Sc3CuO in Cmcm, +2% uniaxial strain along [100]; r2SCAN meta-GGA; volume per atom 16.3 Å^3/atom
SrAg2 in P6/mmm; DFT (PBEsol); volume per atom 25.6 Å^3/atom [observed: SrAg2 (Imma): volume 25.57 Å³/atom (diffraction)]